Computed values

MoSSe (P-6m2), +2.25% shear strain between [11-20] and [1-100]
functional: GFN1-xTB (tight binding)
remark: without LO-TO splitting
highest phonon wavenumber at q = 0 (without LO–TO splitting): 390 1/cm
experimental value: MoSSe (Janus 2H-type monolayer, P3m1): highest zone-centre phonon = 441 cm⁻¹ (monolayer, 298 K, Raman)

PdPtMn$_2$ (No. 216)
functional: MACE-MPA-0 (machine-learned potential)
remark: not the ground state; without LO-TO splitting
highest phonon wavenumber at q = 0 (without LO–TO splitting): 188 1/cm

tetragonal strontium titanium oxide (No. 140)
functional: rigid-ion Morse (force field)
remark: doubtful: this method may have relaxed the cell to another structure than the given one; without LO-TO splitting
highest phonon wavenumber at q = 0 (without LO–TO splitting): 689 1/cm
experimental value: SrTiO3 (cubic perovskite, Pm-3m): highest zone-centre phonon = 544 cm⁻¹ (single crystal, 300 K, infrared ellipsometry)

NaCl-type erbium arsenide
functional: PBEsol
remark: without LO-TO splitting
highest phonon wavenumber at q = 0 (without LO–TO splitting): 168 1/cm

YPdIn (No. 216)
functional: r2SCAN
remark: without LO-TO splitting
highest phonon wavenumber at q = 0 (without LO–TO splitting): 154 1/cm

Ir$_2$PtPdSi$_4$ (No. 6)
functional: PET-MAD-S 1.6 (machine-learned potential)
remark: without LO-TO splitting
highest phonon wavenumber at q = 0 (without LO–TO splitting): 420 1/cm

cubic barium fluoride (No. 225)
functional: PBE
remark: without LO-TO splitting
highest phonon wavenumber at q = 0 (without LO–TO splitting): 236 1/cm
experimental value: highest zone-centre phonon = 240.9 cm⁻¹ (fluorite, single crystal, 300 K, Raman spectroscopy)

GaBP$_2$ (No. 156), (0001) biaxial strain, ε = +1.6%
functional: PBE+D3(BJ)
remark: without LO-TO splitting
highest phonon wavenumber at q = 0 (without LO–TO splitting): 707 1/cm